{"formula": "AgInSeS", "sg": "Pm", "xc": "HISS", "volume [Å³ per atom]": 26.5}
{"formula": "IrBa", "sg": "P63/mmc", "xc": "LDA", "volume [Å³ per atom]": 28.5}
{"formula": "Ga2Se2Te", "sg": "I41md", "xc": "PET-MAD-S 1.6 (machine-learned potential)", "volume [Å³ per atom]": 29.0, "lab value": "volume = 28.26 Å³/atom (diffraction)"}
{"formula": "galena (lead sulfide)", "sg": "Fm-3m", "xc": "PBEsol", "volume [Å³ per atom]": 25.7, "lab value": "volume = 26.15 Å³/atom (diffraction)"}
{"formula": "In2Zn2CdO6", "sg": "R3m", "case": "P = 10 GPa", "xc": "HSE06", "volume [Å³ per atom]": 12.7}
{"formula": "NbPtSi", "sg": "P4/nmm", "xc": "r²SCAN", "volume [Å³ per atom]": 15.5, "lab value": "NbPtSi (Pnma): volume = 15.00 Å³/atom (diffraction)"}
{"formula": "PdKRb2Cl6", "sg": "I4/m", "xc": "PBEsol", "volume [Å³ per atom]": 28.8}
{"formula": "zinc oxide (ZnO)", "sg": "F-43m", "case": "-0.8% biaxial strain parallel to (110)", "xc": "Tersoff (force field)", "volume [Å³ per atom]": 11.7, "lab value": "unstrained ZnO (P63mc): volume = 11.80 Å³/atom (diffraction)"}
{"formula": "C5As4", "sg": "R3c", "xc": "rVV10", "volume [Å³ per atom]": 21.7}
{"formula": "CuAg2VTe4", "sg": "P-42m", "xc": "AM05", "volume [Å³ per atom]": 29.8}
{"formula": "PdFe2Ti3", "sg": "P4/mmm", "xc": "PBEsol", "volume [Å³ per atom]": 13.4}
{"formula": "Cu2SiS3", "sg": "Cmc21", "xc": "PET-OMat-S (machine-learned potential)", "volume [Å³ per atom]": 17.8}